DFT results

When LiI (Fm-3m) is calculated with r2SCAN+D3 (remark: without LO-TO splitting), the highest optical phonon frequency at Γ is 146 cm^-1. Experiment gives LiI (Fm-3m) a highest zone-centre phonon of 144 cm⁻¹ (film, far-infrared transmission).